Computed values

DFT-PBEsol gives a substitutional silicon impurity at the germanium site (Si_Ge) in hexagonal TiNi3Ge2 (P63/mmc, hexagonal) (1-in-12 replacement) a substitution energy of -0.58 eV. DFT-PBEsol predicts that a (10-10) slab of MgZn2-type ScTc2 (9.0 Å thick) has a computed band gap of 0.00 eV. Measurements on bulk ScTc2 (P63/mmc) find a band gap of 0 eV (a metal, no gap). DFT-r2SCAN predicts that a neutral cobalt antisite on the zinc site (Co_Zn) in rhombohedral Sc4CoZnGa2 (R-3m, rhombohedral) (32 atoms/cell) has a mean outward shift of the defect site's first shell of neighbours of -0.029 Å and a largest shift of a host atom of 0.056 Å. DFT-r2SCAN predicts that a 2D sheet of bismuth selenobromide (BiSeBr) (remark: doubtful) has an ionization energy of 6.46 eV. r2SCAN+SOC predicts that rhombohedral LaZnAsN (R3m, rhombohedral) (remark: doubtful: it includes the strain energy of another functional's geometry) has an energy of formation of -0.88 eV/atom. DFT-HSE06 predicts that a substitutional magnesium impurity at the scandium site (Mg_Sc) in cubic Sc4Rh7Ge6 (Im-3m, cubic) (1-in-8 replacement) has a density of states within about 0.4 eV of the Fermi level of 0.313 states/eV per atom. DFT-r2SCAN predicts that a 2D sheet of HfVS2TeSe has a work function of 5.61 eV. DFT-r2SCAN predicts that a neutral Ag vacancy in Au3Ag (P63/mmc) (24-atom cell, Ag-rich) has a defect formation energy of 0.79 eV. MACE-MPA-0 (machine-learned potential) predicts that a neutral Mg vacancy in MgRh2ZnGa2 (P-3m1) (36-atom cell, from the pure elements) has a defect formation energy of 0.27 eV. DFT-HSE06 predicts that SrCa2TeO6 (R-3) has a lattice constant a of 5.913 Å and a lattice constant c of 14.13 Å. rMGGAC gives a neutral tellurium vacancy defect (Vac_Te) (site 4 of 5) in trigonal Ge2BiInTe5 (P3m1, trigonal) (36 atoms/cell) a density of states within about 0.4 eV of the Fermi level of 0.228 states/eV per atom. DFT-r2SCAN predicts that hexagonal Co6BGe2 (P-62m, hexagonal) (remark: doubtful) has an energy of formation of -0.04 eV/atom. DFT (LDA) predicts that tetragonal In2Al3Sb5 (I-4m2, tetragonal) has a computed band gap of 0.53 eV. HSE12 gives a (11-20) slab of rhombohedral TiTa2NbMo4 (R-3m, rhombohedral) (4.5 Å thick) a computed band gap of 0.00 eV. DFT-PBEsol predicts that a (001) slab of monoclinic FeAs4 (C2/m, monoclinic) (13.9 Å thick) has a surface energy of 1.27 J/m2. DFT-r2SCAN gives Ga substituting for Co in Co2CuAl2 (R-3m) (1 in 14) a substitution energy of -0.38 eV. PET-MAD-S 1.6 (machine-learned potential) predicts that a (010) slab of orthorhombic Ca2In (Pnma, orthorhombic) (10.6 Å thick) has a surface energy of 0.72 J/m2. DFT-r2SCAN gives a sheet of NbS2 (R3m) (4 layers) a work function of 5.43 eV. DFT-r2SCAN gives In substituting for Mg in MgHg3S4 (P-43m) (1 in 4) a substitution energy of 1.99 eV. PET-OMat-S (machine-learned potential) gives a (10-10) slab of hexagonal CoAl6Ge2 (P-62m, hexagonal) (23.0 Å thick) a surface energy of 0.67 J/m2. PET-OMat-S (machine-learned potential) gives a neutral gold vacancy defect (Vac_Au) in trigonal SrAuSi (P3m1, trigonal) (54-atom supercell, referenced to the pure elements) a defect formation energy of 2.15 eV. DFT-r2SCAN gives a substitutional chlorine impurity at the sulfur site (Cl_S) (site 3 of 3) in trigonal Hg5ZnS3Se3 (P3m1, trigonal) (1-in-9 replacement) a lattice constant a of 4.228 Å, a lattice constant c of 21.01 Å, a mean distance from the doped site to its 4 nearest neighbours of 2.898 Å and a change in volume per atom of 1.824 %. DFT-r2SCAN gives a (10-11) slab of rhombohedral Ag3Al4 (R-3m, rhombohedral) (7.6 Å thick) a mean distance to the nearest neighbour of 2.641 Å, a distance between the film's outermost nuclei of 6.662 Å and a shortest distance between two atoms of 2.609 Å. DFT-PBEsol predicts that a neutral germanium antisite on the tantalum site (Ge_Ta) (14-fold site) in monoclinic Hf2Ta3Ge4 (P21/c, monoclinic) (36 atoms/cell) has a density of states within about 0.4 eV of the Fermi level of 0.376 states/eV per atom. DFT-PBEsol gives a substitutional lutetium impurity at the indium site (Lu_In) in roquesite (copper indium sulfide) (1-in-8 replacement) a substitution energy of -2.58 eV. r2SCAN+rVV10 gives a (010) slab of monoclinic Zr2CoGe2 (C2/m, monoclinic) (5.9 Å thick) a surface energy of 2.46 J/m2. SOGGA gives monoclinic CaRu2S5O (Cm, monoclinic) (remark: doubtful: it includes the strain energy of another functional's geometry) an energy of mixing from CaRu2O6 and CaRu2S6 in the P-31m structure of 29.5 meV/atom. PET-OMat-S (machine-learned potential) predicts that cubic magnesium silicide has a shear modulus (Hill average) of 45.83 GPa, a Young's modulus (Hill average) of 110.0 GPa, an elastic constant C11 of 127.0 GPa, an elastic constant C12 of 28.32 GPa, an elastic constant C44 of 43.65 GPa and a Poisson's ratio (Hill average) of 0.200. When it is measured, the shear modulus is 47.6 GPa (single crystal, isotropic average of measured single-crystal elastic constants), the Young's modulus is 117 GPa, the C11 is 121 GPa, the C12 is 22 GPa, the C44 is 46.4 GPa (single crystal, 298 K, adiabatic) and the Poisson's ratio is 0.18. HSEsol+SOC predicts that the (100) surface of Sr2SnSb2 (P4/mbm) (4.1 Å film) (remark: doubtful: it includes the strain energy of another functional's geometry) has a surface energy of 0.62 J/m2. DFT-r2SCAN predicts that orthorhombic Ta4InSnC2 (Amm2, orthorhombic) has a density of states within about 0.4 eV of the Fermi level of 0.433 states/eV per atom. PBEsol+DMFT predicts that rhombohedral La2Co3Ir (R-3m, rhombohedral) has a largest lasting moment of a d shell in the paramagnet of 0.453 μB, a largest instantaneous moment of a d shell of 1.528 μB and a mass enhancement of the quasiparticles of 1.695. DFT-r2SCAN predicts that the (100) surface of Hg4ZnS5 (I-4m2) (4.1 Å film) has an electron affinity of 4.06 eV.